compound & symmetry & system & functional & result & experiment \\
\hline
cubic Fe$_{4}$TbLu & F$\bar{4}$3m & - & PET-OMat-S (machine-learned potential) & lowest optical phonon at the zone centre (negative if imaginary) 128.8 cm⁻¹ & - \\
wurtzite aluminum arsenide & P6$_{3}$mc & lattice parameters set to GaAs values & DFT-PBE & lowest optical phonon at the zone centre (negative if imaginary) 72.38 cm⁻¹ & - \\
cubic carbon & Fd$\bar{3}$m & under biaxial strain of -1.5% in the (001) plane & AIREBO (force field) & lowest optical phonon at the zone centre (negative if imaginary) 1603 cm⁻¹ & - \\
hexagonal CdCo & P$\bar{6}$m2 & - & MACE-MPA-0 (machine-learned potential) & lowest optical phonon at the zone centre (negative if imaginary) 97.42 cm⁻¹ & - \\
tetragonal ordered Cd$_{0.5}$Hg$_{0.5}$S & P$\bar{4}$m2 & lattice parameters set to CdHgSe$_{2}$ values & DFT-PBE & lowest optical phonon at the zone centre (negative if imaginary) 38.10 cm⁻¹ & - \\
HgZnTe2 & R3m & - & DFT-PBE & lowest optical phonon at the zone centre (negative if imaginary) 41.03 cm⁻¹ & - \\
LiCdPtSn & F-43m & on the lattice of LiMgPtSn & DFT-PBEsol & lowest optical phonon at the zone centre (negative if imaginary) 128.0 cm⁻¹ & - \\
CaMgAgN & F-43m & - & PET-OMat-S (machine-learned potential) & lowest optical phonon at the zone centre (negative if imaginary) -191.0 cm⁻¹ & - \\
trigonal ordered In$_{0.5}$Al$_{0.5}$P$_{0.5}$Sb$_{0.5}$ & P3m1 & - & DFT-PBEsol & lowest optical phonon at the zone centre (negative if imaginary) 46.82 cm⁻¹ & - \\
VTaC2 & P-6m2 & - & MACE-MPA-0 (machine-learned potential) & lowest optical phonon at the zone centre (negative if imaginary) 194.6 cm⁻¹ & - \\
tetragonal ordered Ge$_{2.5}$Si$_{0.5}$N$_{4}$ & I$\bar{4}$ & - & MACE-MPA-0+D3(BJ) (machine-learned potential) & lowest optical phonon at the zone centre (negative if imaginary) 149.9 cm⁻¹ & - \\
tungsten diselenide & - & two-dimensional structure, strained +3% along both in-plane axes & PET-OMat-S (machine-learned potential) & lowest optical phonon at the zone centre (negative if imaginary) 163.2 cm⁻¹ & - \\
TiS & P63/mmc & +2.25% biaxial strain in the (0001) plane & DFT-r2SCAN & lowest optical phonon at the zone centre (negative if imaginary) 236.2 cm⁻¹ & - \\
orthorhombic TiTaSi$_{2}$ & Cmmm & under biaxial strain of +0.8% in the (010) plane & DFT (LDA) & lowest optical phonon at the zone centre (negative if imaginary) 35.05 cm⁻¹ & - \\
HfNbO4 & P-4m2 & - & DFT-PBE & lowest optical phonon at the zone centre (negative if imaginary) -70.01 cm⁻¹ & - \\
MgCd2ZnO4 & Pm & - & DFT-PBEsol & lowest optical phonon at the zone centre (negative if imaginary) 66.75 cm⁻¹ & - \\
Sc3HfRu8 & R3m & - & PET-OMat-S (machine-learned potential) & lowest optical phonon at the zone centre (negative if imaginary) 71.14 cm⁻¹ & - \\
tetragonal ordered BaZr$_{0.5}$Hf$_{0.5}$O$_{3}$ & P4/mmm & - & DFT-PBE & lowest optical phonon at the zone centre (negative if imaginary) 74.77 cm⁻¹; mean electronic relative permittivity 4.755; long-wavelength refractive index (mean over directions) 2.181; birefringence (extraordinary less ordinary index) 0.001 & - \\
hexagonal TaZrN$_{2}$ & P$\bar{6}$m2 & - & MACE-MPA-0 (machine-learned potential) & lowest optical phonon at the zone centre (negative if imaginary) 136.7 cm⁻¹ & - \\
ScGaN2 & R-3m & -1% biaxial strain in the (0001) plane & DFT-PBEsol & lowest optical phonon at the zone centre (negative if imaginary) 140.9 cm⁻¹; mean electronic relative permittivity 8.904 & - \\
monoclinic Sb$_{4}$PO$_{4}$I & C2/m & - & MACE-MPA-0 (machine-learned potential) & lowest optical phonon at the zone centre (negative if imaginary) -62.93 cm⁻¹ & - \\
wurtzite AlP & P63mc & +1.12% shear strain between [11-20] and [0001] & DFT-PBEsol & lowest optical phonon at the zone centre (negative if imaginary) 97.87 cm⁻¹; mean electronic relative permittivity 8.409; long-wavelength refractive index (mean over directions) 2.900 & unstrained AlP (F-43m): refractive index = 3.027 (at 506 nm, at the band gap energy); unstrained AlP (sphalerite, F-43m): electronic permittivity = 7.5 (derived from refractive index measurements) \\
tetragonal AlFeLa$_{2}$O$_{6}$ & P4/mmm & - & MACE-MPA-0 (machine-learned potential) & lowest optical phonon at the zone centre (negative if imaginary) 47.79 cm⁻¹ & - \\
tetragonal lead titanate & P4mm & under biaxial strain of -1.5% in the (001) plane & DFT-PBEsol & lowest optical phonon at the zone centre (negative if imaginary) 99.28 cm⁻¹; mean electronic relative permittivity 6.809; long-wavelength refractive index (mean over directions) 2.609; birefringence (extraordinary less ordinary index) -0.100 & unstrained PbTiO3 (P4mm): electronic permittivity = 6.25, refractive index = 2.668 (ceramic, at 633 nm, 300 K, ellipsometry) \\
tetragonal ordered Hf$_{0.75}$Ti$_{0.25}$O$_{2}$ & I$\bar{4}$2m & - & SevenNet-l3i5 (machine-learned potential) & lowest optical phonon at the zone centre (negative if imaginary) 32.76 cm⁻¹ & - \\
orthorhombic Zr$_{3}$GeO$_{8}$ & Amm2 & - & DFT-PBEsol & lowest optical phonon at the zone centre (negative if imaginary) 24.69 cm⁻¹ & - \\
Zn2STe & P3m1 & -2.25% biaxial strain in the (11-20) plane, other dimensions held & DFT-PBEsol & lowest optical phonon at the zone centre (negative if imaginary) 42.31 cm⁻¹ & - \\
trigonal RuSc$_{5}$N$_{6}$ & P$\bar{3}$m1 & - & PET-OMat-S (machine-learned potential) & lowest optical phonon at the zone centre (negative if imaginary) 98.02 cm⁻¹ & - \\
rhombohedral Sc$_{2}$CS & R3m & - & DFT-PBEsol & lowest optical phonon at the zone centre (negative if imaginary) 25.63 cm⁻¹ & - \\
trigonal ordered ZnS$_{0.5}$Se$_{0.25}$Te$_{0.25}$ & P3m1 & - & Stillinger-Weber (force field) & lowest optical phonon at the zone centre (negative if imaginary) 53.23 cm⁻¹ & - \\
Mg3Zn2O5 & R-3m & - & rigid-ion Morse (force field) & lowest optical phonon at the zone centre (negative if imaginary) 98.71 cm⁻¹ & - \\
rhombohedral Ga$_{2}$CS & R3m & uniaxially strained by +2% along [0001], zero transverse strain & DFT-PBEsol & lowest optical phonon at the zone centre (negative if imaginary) 99.44 cm⁻¹ & - \\